DFT results

Compound, Space group, System, Theory, Remark, Result, measured
rhombohedral BiFeO3, No. 161, under 8 GPa, DFT (r2SCAN), -, magnetic moment per atom 0.00 Bohr magnetons per atom, "BiFeO3 (perovskite): saturation moment per atom 0.01 μB (in a saturating field, 5 K, weak ferromagnetism of canted antiferromagnet, epitaxial film, SQUID magnetometry)"
B2 RuAl, No. 221, "(111) biaxial strain, ε = +0.75%", DFT-PBEsol, -, softest optical mode frequency at q = 0 (negative if unstable) 310.9 cm⁻¹, -
ScSi2NbO8, No. 119, -, HSEsol, -, computed bandgap energy 4.46 eV, -
rhombohedral BaTiO3, -, -, PBE0, -, computed bandgap energy 4.49 eV, "BaTiO3 (tetragonal, P4mm): band gap 3.2 eV"
epsilon-Fe3N, -, "(11-20) biaxial strain, ε = +2%", DFT-PBEsol, -, average volume per atom 9.9 A^3/atom, unstrained Fe3N (P6322): volume 10.58 Å³/atom (diffraction)
Ni4Sb3S5, R3, -, SCAN, -, DOS within ~0.4 eV of EF 0.518 states/eV per atom, -
CoNiB2, No. 123, -, DFT (LDA), -, DOS within ~0.2 eV of EF 0.488 states/eV per atom; ⟨vF⟩ 3.407 10⁵ m/s, -
W2MoC3, P-6m2, -, PET-OMat-S (machine-learned potential), without LO-TO splitting, highest phonon wavenumber at q = 0 (without LO–TO splitting) 723 cm⁻¹, -
W2TeSe3, -, 2D form, DFT-PBEsol, -, computed smallest direct gap 1.493 eV, -
Mg3Cd, No. 221, -, CHGNet 0.3.0 (machine-learned potential), -, polycrystalline P-wave velocity 3.590 km/s; polycrystalline shear wave velocity 1.442 km/s; Debye temperature ΘD from the average sound velocity 173.5 K, Mg3Cd (P63/mmc): Debye temperature 290 K
SiGe, Imm2, -, DFT-PBEsol, -, longest Ge–neighbour distance in the first coordination sphere 2.461 angstrom, -
TaNb2C3, Immm, on the lattice of TaNb2N3, DFT-PBE, -, DOS within ~0.2 eV of EF 0.323 states/eV per atom, -
fcc Ni, -, -, DFT (r2SCAN), -, DOS within ~0.2 eV of EF 1.258 states/eV per atom; ⟨vF⟩ 3.490 10⁵ m/s; spin polarization near EF -77.17 %; maximum local spin moment 0.829 μB, "ordered moment 0.6 μB (for Ni, reduced to saturation at 0 K)"
BiAlO3, No. 160, "(0001) biaxial strain, ε = +1.5%", LDA (VWN), -, computed bandgap energy 2.42 eV, -
CsPbSnI5, No. 69, +0.5% uniaxial deformation along [010], PBE0@PBE, -, computed bandgap energy 3.10 eV, -
ZrTaSi4, No. 38, -, DFT-PBEsol, -, crystal density 6.884 g/cm³; mean NN distance 2.542 angstrom; lattice constant a 3.628 angstrom; unit-cell parameter b 3.612 angstrom; cell parameter along the c axis 14.16 angstrom; mean bond length between the Zr site and its 10 nearest neighbours 2.771 angstrom, -
SnIn2Te4, -, sheet, PET-MAD-S 1.6 (machine-learned potential), without LO-TO splitting, highest phonon wavenumber at q = 0 (without LO–TO splitting) 158 cm⁻¹, -
Ga2AlN3, No. 9, -, HSE06@PBE, -, computed bandgap energy 3.59 eV, "Ga2AlN3 (alloy, P63mc): band gap 4.09 eV (film, photoluminescence peak)"
La2FeRh2Zn, Pnma, -, DFT-PBE, -, average volume per atom 20.6 A^3/atom, -
ZrTa2, No. 139, -, DFT-PBEsol, -, DOS within ~0.2 eV of EF 1.281 states/eV per atom, -
NaMnSbO4, No. 95, -, DFT (r2SCAN), -, "computed E_CBM − E_VBM over the mesh k-points only (may exceed the true Eg, taken as 0 if below 0.1 eV) 1.26 eV", -
AlTaO4, No. 30, -, DFT-PBEsol, -, G_VRH 92.07 GPa; E_Hill 241.3 GPa; ν_VRH 0.310; polycrystalline P-wave velocity 6.705 km/s; polycrystalline shear wave velocity 3.515 km/s, -
Co3NiSi8, I4/mmm, +1.5% uniaxial strain along [110], DFT-PBE, -, DOS within ~0.4 eV of EF 0.281 states/eV per atom; E(ε) − E(0) 1.812 meV atom⁻¹; uniaxial stress (tension positive) 2.854 GPa, -
NiFe, C2/m, -, vdW-DF-C09, -, computed bandgap energy 0.00 eV, -
Pb2AlNbO6, P4/mmm, +2% uniaxial strain along [110], DFT-PBE, -, lattice constant a 4.018 angstrom; cell parameter along the c axis 7.847 angstrom; crystal density 8.262 g/cm³; mean NN distance 2.110 angstrom; shortest center-to-vertex distance in the Al coordination polyhedron 1.936 angstrom; longest Al–neighbour distance in the first coordination sphere 2.009 angstrom, -
Mg5Co9P7, No. 174, -2% uniaxial deformation along [0001], SCAN, -, DOS within ~0.4 eV of EF 0.597 states/eV per atom, -
Zn2TiGeO6, No. 146, -, DFT-PBE, -, softest optical mode frequency at q = 0 (negative if unstable) 120.4 cm⁻¹; mean clamped-ion dielectric constant 5.295, -
YSi2, P6/mmm, -, rSCAN, -, computed bandgap energy 0.00 eV, "YSi2 (phase not stated): band gap 0 eV (metallic, no gap)"
MgP2TiS6, -, sheet, DFT-PBE, not the ground state, lattice constant a 6.094 angstrom; mean NN distance 2.171 angstrom; vertical height h between the lowest and highest atoms 3.183 angstrom, -
Ni7Al2Si2, P-6m2, -, DFT (r2SCAN), -, computed bandgap energy 0.00 eV, -
CdHgSSe, No. 160, "(0001) biaxial strain, ε = -1.5%", DFT (r2SCAN), -, computed bandgap energy 0.22 eV, -
MgAg2, No. 227, in the MgCu2 lattice, DFT-PBEsol, -, mean NN distance 2.596 angstrom; mean bond length between the Ag site and its 6 nearest neighbours 2.455 angstrom, -